Computed values

Mg2SnSe4 (space group Fd-3m), (001)-plane biaxial strain: +1.6% by MN15 → calculated band gap 1.98 eV
Hf3Zr3GeSi2 (space group P-62m), +1.5% biaxial strain in the (11-20) plane, other dimensions held by r2SCAN meta-GGA → calculated band gap 0.00 eV
CdHg3MgTe5 (space group R3m), at 4.5 GPa by HSE06 hybrid DFT → calculated band gap 0.80 eV
NbZn2Co (space group P4/mmm) by HSE06 hybrid DFT → calculated band gap 0.00 eV
Te (space group P3121), +2.4% uniaxial strain along [0001] by MS2 → calculated band gap 0.37 eV; vs measured: unstrained Te (P3121): band gap 0.33 eV (0 K)
NaNCO (space group R3m) by HSE06@PBE → calculated band gap 5.88 eV
NdCuSi (space group P4/nmm) by r2SCAN meta-GGA → calculated band gap 0.00 eV
NaLiCoS2 (space group Cm) by HSE06 hybrid DFT → calculated band gap 2.99 eV
Cs2PdH6 (space group Fm-3m), on the lattice of Rb2PdH6 by WC → calculated band gap 3.21 eV
Co4Pd4PtRu4 (space group I4/m) by r2SCAN meta-GGA → calculated band gap 0.00 eV
V3NiN (space group Pm-3m) by WC → calculated band gap 0.00 eV
Cd4MgHgSe4Te2 (space group Pmm2), 1.5 GPa by HSE06 hybrid DFT → calculated band gap 1.20 eV
ordered In0.5Al0.5Te (space group Cm), +1.5% axial strain in the [100] direction by GAM (remark: doubtful: it relaxed to a cell whose proportions differ from the given one's by over 8%) → calculated band gap 1.24 eV
UBi2O6 (space group P-3m1) by DD-RSH-CAM → calculated band gap 3.57 eV
MnFeCo3PtNi2 (space group P2/m), +3.6% biaxial strain in (001), no Poisson relaxation by r2SCAN meta-GGA → calculated band gap 0.00 eV
Zr3PtS6Se2 (space group P3m1), (0001)-plane biaxial strain: -3% by r²SCAN+rVV10 → calculated band gap 0.35 eV
TaMo3Ir2Co2 (space group Fmm2) by HSE12s → calculated band gap 0.00 eV
K5HBr4 (space group R-3m) by HSE06 hybrid DFT → calculated band gap 4.19 eV
Pb2Si5C (space group P3m1), lattice parameters set to Sn2Si5C values by HSE06 hybrid DFT → calculated band gap 0.00 eV
CrTi2HfC2N2 (space group Cm), ordered Cm structure with 42% unlike-atom pairs by HSE06 hybrid DFT → calculated band gap 0.00 eV
pentatungsten trisilicide (space group I4/mcm), 3 GPa by r2SCAN meta-GGA → calculated band gap 0.00 eV; vs measured: W5Si3 (I4/mcm) at ambient pressure: band gap 0 eV (a metal, no gap)
ordered Ga0.5In1.5NSb (space group Pm), -1.2% axial strain in the [001] direction by HSE06 hybrid DFT → calculated band gap 0.00 eV
SiMnSe4 (space group C2/m), (100)-plane biaxial strain: -0.5% by HSE06 hybrid DFT → calculated band gap 0.00 eV
Gd2MoO2 (space group I4/mmm), +1% uniaxial strain along [001] by r²SCAN-L → calculated band gap 0.00 eV